How well do first-principles methods describe Yb3Al5O12 garnet?

### Volume
| source | value | notes |
|---|---|---|
| HSE | 10.57 Å³/atom | calculated |
| r²SCAN | 10.57 Å³/atom | calculated |
| HSE06+D3 | 10.33 Å³/atom | calculated |
| lab | 10.58 Å³/atom | 293 K, diffraction |
| lab | 10.61 Å³/atom | 293 K, diffraction |
| lab | 10.64 Å³/atom | 293 K, diffraction |

### Density
| source | value | notes |
|---|---|---|
| HSE06+D3 | 6.8 g/cm³ | calculated |
| r²SCAN | 6.64 g/cm³ | calculated |
| HSE | 6.64 g/cm³ | calculated |
| lab | 6.62 g/cm³ | garnet |